{"compound": "Ta4AlC3 MAX phase", "lab value": "volume = 12.64 Å³/atom (293 K, diffraction)", "method": "DFT (r2SCAN)", "mean atomic volume [Å3/atom]": 12.8}
{"compound": "tetragonal Rb4MnF6", "space_group": "I4/mmm", "method": "r2SCAN+U", "mean atomic volume [Å3/atom]": 19.8}